Computed values

When Mg2HgZn3O6 in P3m1 is calculated with HSEsol, the V/N is 12.3 Å³/atom.

When Ir2CuZn in P4mm is calculated with rev-vdW-DF2, the V/N is 13.5 Å³/atom.

We ran r2SCAN+rVV10 on tetragonal NiCoLaB2 in I-4m2 and found that its V/N is 13.1 Å³/atom.

When tetragonal Zn2MgO3 in I-4m2 (at 8 GPa) is calculated with DFT-r2SCAN, the V/N is 11.3 Å³/atom.

When cubic Mo5Ta3 in Im-3m is calculated with PET-OMAD-S (machine-learned potential), the V/N is 16.1 Å³/atom.

We ran vdW-DF-C09 on tetragonal Zr3Ba4O10 in I4/mmm and found that its V/N is 15.5 Å³/atom.

We ran PET-MAD-S 1.6 (machine-learned potential) on hexagonal ZnSe in P6422 and found that its V/N is 20.6 Å³/atom. Measurements on ZnSe (F-43m) find a volume of 22.76 Å³/atom (diffraction).

We ran DFT-r2SCAN on tetragonal Al3W2 in P4/m and found that its V/N is 15.1 Å³/atom.